Volume: theory against experiment

Rb2PdC2 (P-3m1). Calculations give 26.46 Å³/atom with r2SCAN meta-GGA, 27.35 Å³/atom with PET-OMat-S (machine-learned potential), 25.77 Å³/atom with DFT (PBEsol), 24.39 Å³/atom with DFT-LDA, 24.52 Å³/atom with PET-OMAD-S+D3(BJ) (machine-learned potential), 27.31 Å³/atom with DFT (PBE), 25.77 Å³/atom with PET-OMAD-S (machine-learned potential) and 26.89 Å³/atom with HSE06 hybrid DFT. In the lab it is 26.30 Å³/atom (diffraction).

Co10Ge3O16 (R-3m). Calculations give 10.1 Å³/atom with r2SCAN meta-GGA, 10.2 Å³/atom with HSE06 hybrid DFT, 10.16 Å³/atom with r²SCAN+U+rVV10 and 10.25 Å³/atom with r²SCAN+U. Measurements give 10.18 Å³/atom (295 K, diffraction).

SiH3I (P21/c). Calculations give 19.64 Å³/atom with r²SCAN+D4, 19.27 Å³/atom with r²SCAN+D3 and 18.97 Å³/atom with r²SCAN+rVV10. In the lab it is 19.59 Å³/atom (diffraction).

Zn(C3H2O2N3)(HCO2) (Pca21). Calculations give 11.87 Å³/atom with r2SCAN meta-GGA and 11.29 Å³/atom with r²SCAN+rVV10. Experiment gives 11.68 Å³/atom (123 K, diffraction).

C10H8Cl2N2O2 (Cc). Calculations give 10.37 Å³/atom with r²SCAN+rVV10. Experiment gives 10.69 Å³/atom (93 K, diffraction).

RbC4N5 (P21/c). Calculations give 17.28 Å³/atom with r2SCAN meta-GGA. In the lab it is 16.81 Å³/atom (100 K, diffraction).

UO2(C3H12N2)(SO4)2·H2O (P2/c). Calculations give 9.26 Å³/atom with r²SCAN+rVV10. In the lab it is 9.48 Å³/atom (150 K, diffraction).

In4Br7 (R-3m). Calculations give 36.04 Å³/atom with PET-MAD-S 1.6 (machine-learned potential), 34.18 Å³/atom with r²SCAN+rVV10, 36.2 Å³/atom with r2SCAN meta-GGA, 32.12 Å³/atom with DFT-LDA and 34 Å³/atom with DFT (PBEsol). In the lab it is 35.09 Å³/atom (diffraction).